First-principles data

| formula | space group | case | theory | mean atomic volume [Å3/atom] | experiment |
|---|---|---|---|---|---|
| Cd5SeTe4 | R3m | -0.8% biaxial strain in the (0001) plane | DFT (PBE) | 34.9 | - |
| CdMg3SSe3 | R3m | - | DFT (PBE) | 26.6 | - |
| CuIn$_2$Ni$_3$ | P-6m2 | P = 6 GPa | DFT (PBEsol) | 13.2 | - |
| Rb$_4$Se$_4$Ti | P-43m | - | DFT (PBEsol) | 35.4 | - |
| MnO$_8$Pt$_3$ | C2/m | +1.5% isotropic strain within the (001) plane | DFT (PBE) | 10.8 | - |
| rock-salt LaS | Fm-3m | - | WC | 24.6 | volume 25.08 Å³/atom (diffraction) |
| AgAs$_4$Cu$_3$S$_4$ | Pm | -2% isotropic strain within the (001) plane | PET-OMat-S (machine-learned potential) | 20.2 | - |
| HfO$_4$Si | R-3m | -0.75% isotropic strain within the (0001) plane | DFT (PBE) | 23.2 | unstrained HfO4Si (I41/amd): volume 10.73 Å³/atom (diffraction) |